Formula, Symmetry, Theory, Bulk modulus [GPa], experimental value
BaCd₂Sb₂, "P3̄m1, No. 164", r²SCAN+rVV10, 43, -
Hf₅Ge₃, "P6₃/mcm, No. 193", r2SCAN, 141, -
Cu₄Hg₈Ga₃NbS₁₆, "I4̄, No. 82", r2SCAN, 68, -
Ta₂Pd₉Ag, "P4/mmm, No. 123", r2SCAN, 194, -
rhombohedral Bi2Te3, R-3m, r²SCAN+D4, 27, "bulk modulus 28.1 GPa (powder, equation-of-state fit below 3.2 GPa)"
NiCu2, P-3m1, r²SCAN+rVV10, 192, -
Pd₄SiSb, "Pnma, No. 62", r2SCAN, 116, -
Li₄Co₃Mn(PO₄)₄, "Pm, No. 6", r²SCAN+U, 100, -